First-principles data

According to MACE-MPA-0 (machine-learned potential), TiZrPb$_2$O$_6$ (space group P4mm) (+2% strain applied along the [100] axis) has a mean atomic volume of 14.3 Å³ per atom.
According to HSE06@PBE, HfLi$_2$O$_3$ (space group Immm) has a calculated bandgap of 5.91 eV.
At the r2SCAN+rVV10 level, PdSeS (space group P2$_1$/c) (remark: doubtful: the gap is so narrow that the bands may be crossed or inverted) shows a calculated bandgap of 0.12 eV. When PdSeS (alloy, Pbca) is measured, the band gap is 0.65 eV.
According to PBE, B2 WTa has a calculated density of 17.76 g/cc, an average nearest-neighbor distance of 2.809 Å, a cell length a of 3.243 Å and a shortest interatomic distance involving W of 2.809 Å.